First-principles data

C12H12N2Te2 (space group P-1), at 8 GPa | r2SCAN+D3(BJ) | volume 9 Å³ per atom; vs lab value: C12H12N2Te2 (P-1) at ambient pressure: volume 11.63 Å³/atom (93 K, diffraction)
tetragonal BaSb₅O₈ (space group P4/m) | PET-MAD-S 1.6 (machine-learned potential) | volume 17 Å³ per atom
trigonal In₅GaP₃Sb₃ (space group P3m1) | DFT-PBEsol | volume 29 Å³ per atom
tetragonal CaPdAgSi₂ (space group I-4m2) | DFT-PBEsol | volume 18 Å³ per atom